VAu4 (space group C2/m), under +1.2% shear between [010] and [100]
functional: HSE06
remark: doubtful: the result may have an error that comes from the set-up or the analysis
largest atomic spin magnetic moment: 2.562 μ_B
observed: unstrained VAu4 (I4/m): ordered moment 1 μB (for V, pulsed-field magnetization)

PbSi5 (space group Fmm2), P = 2 GPa
functional: OFR2
density of states within about 0.4 eV of the Fermi energy: 0.104 states/eV per atom

Hf7AlC2N2 (space group Pmm2), P = 8 GPa
functional: r2SCAN
maximum first-shell bond length around hafnium: 2.345 Å
ΔV/V0: -3.784 %

Cu3Al2Sn (space group Amm2), fixed Cu3In2Sn cell
functional: r2SCAN
⟨dNN⟩: 2.605 Å
average Al-site bond length (13 nearest neighbors): 3.078 Å